Calculated properties

We ran r²SCAN+rVV10 on monoclinic ErI6KNa2 (space group C2) (remark: 4f levels left out) and found that its theoretical electronic band gap is 3.8 eV.
We ran HSE06 on PKU-5 (Al4B6O15) and found that its theoretical electronic band gap is 7.8 eV.
When orthorhombic CuInS5Zn3 (space group C2221) is calculated with r²SCANh, the theoretical electronic band gap is 2.1 eV.
When defect chalcopyrite cadmium gallium telluride is calculated with HSEsol, the theoretical electronic band gap is 1.9 eV.
When corundum-type Mg4Nb2O9 is calculated with G0W0 with spin-orbit coupling, the theoretical electronic band gap is 6.2 eV.
When orthorhombic silver thioarsenate (space group Pmn21) is calculated with r²SCAN+rVV10, the theoretical electronic band gap is 0.9 eV.
When rhombohedral In10MgO16 (space group R3m) is calculated with HSE06, the theoretical electronic band gap is 2.5 eV.
We ran r2SCAN on monoclinic Si3SnTi4 (space group P21/m) and found that its theoretical electronic band gap is 0.0 eV.
When trigonal Br2Pb2Te (space group P-3m1) is calculated with HSEsol, the theoretical electronic band gap is 2.2 eV.
In experiments on YPO4 (I41/amd), the optical gap is 8.55 eV (powder, 7 K, exciton peak in VUV luminescence excitation spectrum). When YPO4 (space group P21/c) is calculated with HSE06, the theoretical electronic band gap is 7.6 eV.
We ran HSE06 on YbSe2 (space group I4/mcm) and found that its theoretical electronic band gap is 0.5 eV.
We ran r2SCAN on Ru2Al3 (space group P-3m1) and found that its theoretical electronic band gap is 0.0 eV.
When PbBi2Nb2O9 (Aurivillius, Cmc21) is measured, the band gap is 2.88 eV (undoped, single-phase). We ran HSE06 on tetragonal lead bismuth niobate (space group I4/mmm) and found that its theoretical electronic band gap is 2.4 eV.
When rhombohedral B6O18RhSr6Y (space group R-3) is calculated with HSE06, the theoretical electronic band gap is 4.5 eV.
Experimentally, BaIn2Sb4 (Pnma) has a band gap of 0.1 eV (approximate). When orthorhombic BaIn2Sb4 (space group Pnma) is calculated with HSE06, the theoretical electronic band gap is 0.6 eV.
When LaBN2 (space group P-1) is calculated with r2SCAN, the theoretical electronic band gap is 2.5 eV.
In experiments on SrIn2O4 (Pnma), the band gap is 3.67 eV (orthorhombic, powder, diffuse reflectance). We ran an optimally tuned hybrid with spin-orbit coupling on orthorhombic strontium indate (space group Pnma) and found that its theoretical electronic band gap is 4.0 eV.
We ran HSE06 on monoclinic O4Y2 (space group C2/m) and found that its theoretical electronic band gap is 5.7 eV.
When phenacite-type germanium nitride is calculated with DD-RSH-CAM with spin-orbit coupling, the theoretical electronic band gap is 4.3 eV.
We ran DD-r²SCANH with spin-orbit coupling on Mg4ZnSe5 (space group R3m) and found that its theoretical electronic band gap is 3.7 eV.
As measured, BiO6VZn2 (P-1) has a band gap of 2.4 eV (powder, diffuse reflectance). When orthorhombic BiO6VZn2 (space group Pnma) is calculated with DD-RSH-CAM with spin-orbit coupling, the theoretical electronic band gap is 5.2 eV.
When InSbS3 (space group Pnma) is calculated with G0W0 with spin-orbit coupling, the theoretical electronic band gap is 2.1 eV.
When tetragonal Co4NiZr5 (space group P4/mmm) is calculated with r2SCAN, the theoretical electronic band gap is 0.0 eV.
We ran HSE06 on monoclinic CdMg2Te5Zn2 (space group C2) and found that its theoretical electronic band gap is 2.5 eV.
When cubic CaCu3Fe2O12Sb2 (space group Pn-3) is calculated with r²SCAN+U+rVV10, the theoretical electronic band gap is 1.8 eV.
When AgCd2AlSe4 (space group I-42m) is calculated with HSE06, the theoretical electronic band gap is 1.8 eV.
We ran HSE06 on In2TeS (space group P3m1) and found that its theoretical electronic band gap is 1.1 eV.
When Ba2La2O5 (space group P21/c) is calculated with HSE06, the theoretical electronic band gap is 5.3 eV.
In experiments on CdCu2S4Si (Pmn21), the band gap is 2.45 eV (orthorhombic). When orthorhombic CdCu2S4Si (space group Pmn21) is calculated with an optimally tuned hybrid with spin-orbit coupling, the theoretical electronic band gap is 2.6 eV.
When tetragonal BiInSn (space group I4mm) is calculated with r²SCAN+rVV10, the theoretical electronic band gap is 0.0 eV.
When tetragonal Cd2Hg2Se5Zn (space group I-4m2) is calculated with HSEsol, the theoretical electronic band gap is 0.7 eV.
In the lab, MgZn3Te4 (alloy, F-43m) shows a band gap of 2.4 eV (UV-vis-NIR transmittance). We ran QSGW on MgZn3Te4 (space group I-42m) and found that its theoretical electronic band gap is 3.2 eV.